formula	space group	measured	theory	result
tetragonal ZrTa4Ir5	P4/mmm, #123	-	DFT (r2SCAN)	Zr 4d contribution to N(EF) in states per eV per Zr atom 1.00; Ta 5d contribution to N(EF) in states per eV per Ta atom 0.95; Ir 5d contribution to N(EF) in states per eV per Ir atom 0.40
triclinic C10H10F2O6	P-1, #2	-	r²SCAN+rVV10 shifted to the HSE06 gap	refractive index n at 32° from [010] (λ = 589 nm) 1.55; refractive index (589 nm, 23° from c) 1.62; refractive index at 589 nm in a direction 44° from the a axis 1.64
monoclinic Tl2PaBr4Cl2	C2/m, #12	-	r²SCAN+rVV10	magnitude of ms(Pa) with SOC 0.84 μ_B; total spin magnetization with SOC 0.93 μB per formula unit
Cs3In2Bi3	Cmcm	-	r²SCAN+rVV10	electric field gradient Vzz at In 3.12 ×10²¹ V/m²; EFG asymmetry parameter η at the In site 0.43; unsigned quadrupole coupling constant (QCC) of In 58.2 MHz; position of the highest-frequency peak in the indium NQR spectrum 9.55 MHz
cubic BaSnB12	Fm-3m, #225	-	DFT (r2SCAN)	shear modulus 109 GPa; E 265 GPa; Poisson ratio 0.21; volumetric mass density 4.23 g/cm^3; bulk modulus (K) 153 GPa; universal anisotropy index A^U 0.99
ZrPdPtAl	F-43m	-	DFT (r2SCAN)	reflectance at a wavelength of 450 nm 30 %; reflectance at a wavelength of 550 nm 40 %; reflectance at a wavelength of 633 nm 42 %; reflectance at a wavelength of 650 nm 43 %
monoclinic C6H6AgN3O4	P21/c, #14	-	r²SCAN+rVV10	minimum carbon–hydrogen bond distance d_min 1.08 Å; minimum oxygen–hydrogen bond distance d_min 1.10 Å; minimum carbon–oxygen bond distance d_min 1.23 Å; minimum carbon–nitrogen bond distance d_min 1.32 Å; minimum silver–nitrogen bond distance d_min 2.17 Å
tetragonal Hf5MnZn4	P4/mmm, #123	-	DFT (r2SCAN)	real part of the dielectric function at 633 nm 7.5; imaginary permittivity ε″ at 633 nm 26
MnV2O4	P21/c	MnV2O4 (Fd-3m): volume = 11.04 Å³/atom (diffraction)	r²SCAN+U	volume per atom 10.1 A^3/atom
orthorhombic CuRhSnSe4	Imma, #74	-	DFT (r2SCAN)	me* 0.37 m_0
tetragonal ZnGaSn	I4mm, #107	-	DFT (r2SCAN)	DOS(EF) 0.37 per eV per atom
rhombohedral Y8NiSe3S4	R-3m, #166	-	DFT (r2SCAN)	Y 4d contribution to N(EF) in states per eV per Y atom 0.51; Ni 3d contribution to N(EF) in states per eV per Ni atom 0.098; Se 4p contribution to N(EF) in states per eV per Se atom 0.057; S 3p contribution to N(EF) in states per eV per S atom 0.057
trigonal BaLaIrO6	P312, #149	-	DFT (r2SCAN)	mean Ir spin moment together with the spin it induces in its surroundings 1.98 μ_B
monoclinic V3WMo	C2/m, #12	-	DFT (r2SCAN)	abs. cross section per particle volume (small sphere in water, 400–700 nm) 11 μm²/μm³; abs. cross section per particle volume (small sphere in water, 700–1350 nm) 4.2 μm²/μm³
Sr2Cu2SbAs	P-6m2	-	DFT (r2SCAN)	shear modulus 39.8 GPa; E 97.1 GPa; Poisson ratio 0.22; volumetric mass density 5.69 g/cm^3; bulk modulus (K) 55.9 GPa; universal anisotropy index A^U 0.28
monoclinic Nb2VTe4	C2/m, #12	-	DFT (r2SCAN)	total magnetic moment per atom 0.00 μB per atom
tetragonal Ba2Ir3InSn4	P-4m2, #115	-	DFT (r2SCAN)	electric field gradient Vzz at Ba 4.86 ×10²¹ V/m²; EFG asymmetry parameter η at the Ba site 0.80; unsigned quadrupole coupling constant (QCC) of Ba 27.7 MHz; position of the highest-frequency peak in the barium NQR spectrum 15.3 MHz; electric field gradient Vzz at In -6.89 ×10²¹ V/m²; EFG asymmetry parameter η at the In site 0.00
CsFeCrCl6	C2	-	r²SCAN+U+rVV10 shifted to the HSE06 gap	computed offset of the absorption onset above the band gap 0.02 eV; energy at which direct absorption first reaches 10 per micrometre 4.30 eV; linear absorption coefficient (direct transitions, 589 nm) 0.00 per μm; theoretical maximum power conversion efficiency of a 0.5 μm thick solar cell from direct absorption 3.2 %
tetragonal MnO2	P42/m, #84	-	r²SCAN+U	minimum manganese–oxygen bond distance d_min 1.88 Å
tetragonal La2Pt4Zn3Ga	P-4m2, #115	-	DFT (r2SCAN)	volume per atom 19.3 A^3/atom
cubic NiMn2Se4	Fd-3m, #227	-	DFT (r2SCAN)	μ0M 0.50 T; P(EF) 95 %
NbPS6	I41/acd	-	r²SCAN + spin-orbit coupling	VB spin splitting 0.00 meV; spin-splitting coefficient αVB 0.00 eV Å; conduction-band spin splitting 0.00 meV; SOC-induced spin-splitting parameter α (conduction band) 0.00 eV Å
trigonal TlSmGeBr6	P312, #149	-	r²SCAN+rVV10 shifted to the HSE06 gap	index of refraction at 589 nm for light polarized perpendicular to the c-axis 2.18; nc(589 nm) 2.14
orthorhombic HfNi2Pt	Cmcm, #63	-	DFT (r2SCAN)	number of electrons in occupied 5d states per Hf atom 3.1; hafnium 5d band centre (filled states only, Fermi level at zero) -3.35 eV; number of electrons in occupied 3d states per Ni atom 8.9; nickel 3d band centre (filled states only, Fermi level at zero) -1.92 eV; number of electrons in occupied 5d states per Pt atom 8.9; platinum 5d band centre (filled states only, Fermi level at zero) -4.20 eV
triclinic Hg2CdO2(SO4)	P-1, #2	-	r²SCAN shifted to the HSE06 gap	refractive index (589 nm, 27° from c) 1.82; principal refractive index at 589 nm approximately along b* 1.92; na(589 nm) 2.03
tetragonal SrLa2In9	P4/mmm, #123	-	DFT (r2SCAN)	volume per atom 27.3 A^3/atom
rock salt TmAs	Fm-3m, #225	-	DFT (r2SCAN)	Im ε_inter at ħω = 0.5 eV 2.1; Im ε_inter at ħω = 0.75 eV 0.28; Im ε_inter at ħω = 1 eV 2.9; Im ε_inter at ħω = 1.25 eV 9.4; Im ε_inter at ħω = 1.5 eV 12; Im ε_inter at ħω = 2 eV 11
rhombohedral ScRhF6	R-3, #148	-	DFT (r2SCAN)	E(VB) − E(VB−1) 0.00 eV
tetragonal LaPt3Ga4	P4/mmm, #123	-	DFT (r2SCAN)	reflectance at a wavelength of 450 nm 40 %; reflectance at a wavelength of 550 nm 51 %; reflectance at a wavelength of 633 nm 69 %; reflectance at a wavelength of 650 nm 71 %
cubic NaIn5S8	F-43m, #216	-	DFT (r2SCAN)	E(VB) − E(VB−1) 0.00 eV
KUCl6	C2	-	r²SCAN+U shifted to the HSE06 gap	refractive index along a* (λ = 589 nm) 1.71; n (E ∥ b, λ = 589 nm) 1.71; nc(589 nm) 1.72
orthorhombic Mo2CoRh5	Amm2, #38	-	DFT (r2SCAN)	bulk modulus B0 278 GPa